| Formula | Symmetry | Case | experiment | Method | Remark | Result |
|---|---|---|---|---|---|---|
| YWN3 | R3c, rhombohedral | -2% axial strain in the [11-20] direction | - | DFT (PBEsol) | - | static permittivity 81.2 |
| MgAgNiAl | F-43m, cubic | - | - | EAM (force field) | - | elastic constant C11 76.06 GPa; elastic constant C12 91.55 GPa; elastic constant C44 30.68 GPa |
| BaPtZn2 | R-3m | - | - | MACE-MPA-0 (machine-learned potential) | without LO-TO splitting | top optical phonon 172 cm-1 |
| C15 TiCo2 | - | ε_biax = +2% in the (110) plane | - | MEAM (force field) | - | energy relative to the unstrained cell 9.744 meV/atom; mean in-plane stress, positive in tension 6.300 GPa |
| WTiZr2S8 | C2/m, monoclinic | - | - | PET-MAD-S 1.6 (machine-learned potential) | - | energy of formation -1.40 eV/atom |
| Ta3Mo3Pt2 | R32, rhombohedral | - | - | r2SCAN meta-GGA | - | volume 16.4 Å³/atom |
| Co2TaSi2 | I4/mmm, tetragonal | - | - | r2SCAN meta-GGA | - | resistivity times mean free path, ρλ (along c) 7.854 10⁻¹⁶ Ω m² |
| MgGa2S2Te2 | C2, monoclinic | - | - | HSE06 hybrid DFT | doubtful | hole mass (harmonic mean over directions) 0.438 m_e |
| Cd6Se3Te2S | P31m | - | - | PET-MAD-S 1.6 (machine-learned potential) | - | energy of formation -0.70 eV/atom |
| CaAuInGa | C2/m, monoclinic | - | - | PET-OMat-S (machine-learned potential) | - | volume 22.5 Å³/atom |
| Cr2Zn | I4/mmm | - | - | DFT (PBEsol) | not the ground state; doubtful | density 7.789 g/cm³; mean distance to the nearest neighbour 2.422 Å; lattice constant a 2.932 Å; lattice constant c 8.401 Å; mean distance from the Zn site to its 14 nearest neighbours 2.698 Å |
| CoPdAs | F-43m, cubic | lattice fixed to that of RuPdAs | - | HSE06 hybrid DFT | doubtful: the cells may be in different spin or electronic states, so their differences needn't come from the stated change | density of states within about 0.2 eV of the Fermi level 0.425 states/eV per atom |
| CaCo2SiGa | I4mm, tetragonal | lattice fixed to that of CaCo2SiSb | - | r2SCAN+rVV10 | - | density of states within about 0.2 eV of the Fermi level 0.539 states/eV per atom |
| Hf2Mn | I4/mmm, tetragonal | - | - | PET-OMat-S (machine-learned potential) | - | volume 17.9 Å³/atom |
| Cd2MnI5Cl | Cm | -1.5% uniaxial strain along [100] | - | DFT-LDA | - | net moment 0.56 μB/atom |
| Ba3Lu4O9 | R3 | - | volume 16.24 Å³/atom (diffraction) | MACE-MPA-0 (machine-learned potential) | - | volume 16.4 Å³/atom |